First-principles data

Calculations on BaPbHf2O6 (Amm2) with HSE06 hybrid DFT yield a calculated band gap of 5.08 eV. Calculations on AlBiLa₂O₆ (P-6m2) with PBEsol0 yield a calculated smallest direct gap of 4.387 eV. Calculations on Al₂TaTi (Pmmm) with GGA-PBEsol (remark: without LO-TO splitting) yield a highest zone-center phonon of 320 cm-1. Calculations on ordered Zr₀.₅Ti₀.₅O₂ (P2₁) with MACE-MPA-0 (machine-learned potential) yield a volume of 11.1 Å³/atom. Calculations on CdMn₃Te₄ (R3m) (+0.8% (0001) biaxial strain) with GGA-PBE yield a lattice constant a of 4.598 Å, a lattice constant c of 44.03 Å, a density of 4.867 g/cm³, a mean distance to the nearest neighbour of 2.769 Å, a shortest distance from Cd to its first shell of neighbours of 2.851 Å and a longest distance from Cd to its first shell of neighbours of 2.867 Å. With r2SCAN meta-GGA, we obtain for a nanosheet of gallium monotelluride (GaTe) (in-plane strain: +2%, biaxial) an ionization potential of 5.45 eV. Calculations on Cd₂HgTe₃ (I-4m2) with vdW-DF2 yield a volume of 39.8 Å³/atom. Calculations on KNiPS₄ (P4₂/mnm) (+2% (001) biaxial strain) with r2SCAN meta-GGA yield a calculated smallest direct gap of 1.186 eV. Calculations on AlCu₂GaO₄ (Pnnm) (-1.5% (001) biaxial strain) with GGA-PBE yield a calculated band gap of 1.65 eV. Experiment gives unstrained CuAl0.5Ga0.5O2 (alloy, R-3m) a band gap of 2.84 eV (optical absorption). Calculations on GeSn₂Te₃ (P-3m1) (+2% (11-20) biaxial strain, out-of-plane dimension fixed) with r2SCAN meta-GGA yield a calculated smallest direct gap of 0.247 eV. Calculations on Cu₄In₃Sn (Pmm2) with GGA-PBE yield a formation energy of 0.03 eV/atom. With DFT-LDA, we obtain for Ag₃Sb (Pm-3m) (20 GPa) a calculated band gap of 0.00 eV. Measurements on Ag3Sb (phase not stated) at ambient pressure find a band gap of 0 eV (metallic, no gap). With PBE+D4, we obtain for ordered Cd₀.₂₅Zn₀.₇₅Te (P3m1) (ε_[0001] = +1.5%, uniaxial) an energy relative to the unstrained cell of 1.628 meV/atom and a uniaxial stress, positive in tension of 1.167 GPa. With rev-vdW-DF2, we obtain for CrIP (P-6m2) (lattice fixed to that of MoPI) a calculated band gap of 0.00 eV. With GGA-PBE, we obtain for Na2CaOF2 (P4/mmm) (-1% biaxial strain in the (001) plane) a volume of 16.7 Å³/atom. With MEAM (force field), we obtain for CoFeNi (Imm2) a volume of 11.4 Å³/atom. Calculations on AlBP₂ (R3m) (3 GPa) with GGA-PBEsol yield a calculated smallest direct gap of 1.538 eV. Calculations on GaNaSeTe (P4mm) with SCAN (remark: doubtful: it includes the strain energy of another functional's geometry) yield a formation energy of -0.36 eV/atom. Calculations on Cu₁₉Ni₂Pd₆Rh (P4mm) with GGA-PBE yield a lattice constant a of 3.712 Å and a lattice constant c of 25.96 Å. With AM05, we obtain for Cd₂MgSe₃ (P2₁) (ε_[010] = -0.5%, uniaxial) a calculated smallest direct gap of 1.225 eV. Calculations on CoGe₇Ni₇Si (Cm) (+1.5% (100) biaxial strain) with GGA-PBEsol yield a volume of 13.1 Å³/atom. Calculations on CoNiB (Fmmm) with r2SCAN meta-GGA yield a density of states within about 0.2 eV of the Fermi level of 0.802 states/eV per atom, a spin polarisation near the Fermi level of -44.59 % and a largest spin moment on one atom of 1.278 μB. Calculations on AlBN₂ (P-4m2) with DFT-LDA yield a static dielectric constant of 9.9. With PET-OMat-S (machine-learned potential), we obtain for Co₂Fe₂Ni₇Pt (Pmm2) (+3% (001) biaxial strain) a volume of 11.6 Å³/atom.